DFT results

PBE run on CuAlCr4S8 [F-43m], at 3 GPa finished: max. atomic spin moment m_s = 2.868 Bohr magnetons [experiment: CuAlCr4S8 (F-43m) at ambient pressure: ordered moment 2.2 μB (for Cr, 2 K, powder neutron diffraction)]
MACE-MPA-0 (machine-learned potential) run on PdCo2 [C2/m] finished: formation energy = 0.08 eV atom⁻¹